- Nb5Si3 (P63/mcm): r²SCAN reflectance at 589 nm 56.96 %, refractive index at 589 nm 3.679, extinction coefficient at 589 nm 3.507, refractive index at 193 nm 2.053, extinction coefficient at 193 nm 2.194
- Ti3Co2Ni (C2/c), -2.25% uniaxial strain along [001]: r²SCAN density of states within about 0.4 eV of the Fermi level 0.598 states/eV per atom, energy relative to the unstrained cell 5.020 meV/atom, uniaxial stress, positive in tension -5.016 GPa
- ordered TaSi0.5Ge0.5 (Pmmm): GGA-PBEsol formation energy -0.20 eV/atom
- MnPt9Au2 (P4/mmm), +1.5% biaxial strain in the (100) plane: OFR2 density of states within about 0.4 eV of the Fermi level 0.939 states/eV per atom, spin polarisation near the Fermi level 5.60 %, largest spin moment on one atom 3.851 μB
- MnCo2Zn3 (Cmmm): r²SCAN density of states within about 0.2 eV of the Fermi level 0.484 states/eV per atom, spin polarisation near the Fermi level -50.01 %, largest spin moment on one atom 3.452 μB
- Zr2Au4Zn3 (C2/m): DFT-LDA (remark: doubtful: it includes the strain energy of another functional's geometry) formation energy -0.42 eV/atom
- V9MoW (Cm): r²SCAN lattice constant a 12.49 Å, lattice constant b 4.288 Å, lattice constant c 6.526 Å, density 8.114 g/cm³, mean distance to the nearest neighbour 2.556 Å, β of the conventional cell 120.1 °
- CaLiGa3 (I-4m2): HSE density of states within about 0.2 eV of the Fermi level 0.337 states/eV per atom
- Pt4Cu3Al (I4/mmm), -1% biaxial strain in the (001) plane: MACE-MPA-0 (machine-learned potential) energy relative to the unstrained cell 1.288 meV/atom, mean in-plane stress, positive in tension -1.520 GPa
- C2H4N2Te2 (P21/c): HISS+SOC calculated smallest direct gap 2.055 eV
- MoTaS2Te2 (P-6m2): DFT-LDA (remark: doubtful: it includes the strain energy of another functional's geometry) formation energy -0.75 eV/atom
- Zr6PtSn (Pm-3): DFT-LDA calculated band gap 0.00 eV
- Zr5W4 (I4/mmm): GGA-PBEsol volume 18.9 Å³/atom
- FePd2Ni5 (I4/mmm), at 6 GPa: GGA-PBEsol lattice constant a 3.613 Å, lattice constant c 13.87 Å, density 10.31 g/cm³, mean distance to the nearest neighbour 2.451 Å, shortest distance from Fe to its first shell of neighbours 2.416 Å, longest distance from Fe to its first shell of neighbours 2.555 Å
- beta-GaSe (P63/mmc), +0.5% uniaxial strain along [0001]: DFT-LDA onset of strong absorption (10 per μm) 2.650 eV, reflectance at 589 nm 29.07 %, refractive index at 589 nm 3.334, extinction coefficient at 589 nm 0.131, refractive index at 193 nm 2.147, extinction coefficient at 193 nm 2.294 [lab value: unstrained GaSe (phase not stated): refractive index 3 (at 514 nm)]
- Ba2TiTaO6 (Fm-3m): r²SCAN-L volume 13.3 Å³/atom
- ordered Sc0.5In0.25Ga0.25N (Ima2), at 7.5 GPa: r²SCAN volume 13.4 Å³/atom
- CsInZnSe2 (Cmme): DFT-LDA (remark: doubtful: it includes the strain energy of another functional's geometry) formation energy -0.61 eV/atom
- HfFe2Al (Fm-3m), +1% uniaxial strain along [110]: r²SCAN density of states within about 0.2 eV of the Fermi level 0.980 states/eV per atom, mean Fermi velocity 2.388 10⁵ m/s, spin polarisation near the Fermi level -46.44 %, largest spin moment on one atom 2.337 μB, energy relative to the unstrained cell -2.862 meV/atom, uniaxial stress, positive in tension -0.027 GPa
- MgZr2Pt9 (P4/mmm), +2% biaxial strain in the (110) plane: PET-MAD-S 1.6 (machine-learned potential) volume 16.4 Å³/atom
- ZrSe3 (P21/m), +1.5% shear strain between [010] and [100]: HSE06+D3 calculated smallest direct gap 1.315 eV, energy relative to the unstrained cell 0.455 meV/atom, shear stress 0.413 GPa
- InGaAl4As4P2 (Cm): HSE calculated band gap 1.91 eV
- KCu2AsO4 (I222): GGA-PBEsol formation energy -1.08 eV/atom
- half-Heusler MnPtSn: r²SCAN elastic constant C12 97.88 GPa, elastic constant C44 33.80 GPa, largest spin moment on one atom 4.077 μB, Poisson's ratio (Hill average) 0.378, longitudinal speed of sound in a polycrystal 3.905 km/s, transverse speed of sound in a polycrystal 1.728 km/s [lab value: ordered moment 3.52 μB (cubic half-Heusler, for Mn, 2 K, powder neutron diffraction)]